## Cd<sub>3</sub>S<sub>4</sub>Se<sub>4</sub>Zn<sub>5</sub> (P3m1), at 6 gigapascals
DD-PBE0 results
calculated minimum direct energy gap: 2.042 eV

## cristobalite-type germanium oxide (P4<sub>1</sub>2<sub>1</sub>2)
DD-PBE0 results
calculated minimum direct energy gap: 7.503 eV
lab value: GeO2 (rutile, P42/mnm): band gap = 4.68 eV

## C<sub>7</sub>H<sub>7</sub>NO<sub>3</sub>S (P-1)
B3PW91 results
calculated minimum direct energy gap: 3.393 eV

## alpha′-gallium sesquisulfide (Cc), under +3.38% shear between [001] and [010]
HSE06 results
calculated minimum direct energy gap: 2.980 eV
directionally averaged hole effective mass (harmonic mean): 0.992 m₀
strain energy: 2.406 meV atom⁻¹
shear stress component: 0.945 GPa
lab value: unstrained Ga2S3 (monoclinic, Cc): band gap = 3.05 eV (single crystal, 300 K, thermoreflectance)

## BaNiO3 (P63mc), +2.25% biaxial strain in the (0001) plane, other dimensions held
DSH results
calculated minimum direct energy gap: 4.126 eV

## InAl4PAs4 (Imm2)
HSE06 results
calculated minimum direct energy gap: 2.001 eV

## RbSeO2F (P21/m), +0.8% biaxial strain in the (001) plane
r2SCAN+rVV10 results
calculated minimum direct energy gap: 4.155 eV

## Sn2HfSe5S (Cm), on the lattice of Sn2PtSe5S
MS-PBEl results
calculated minimum direct energy gap: 0.857 eV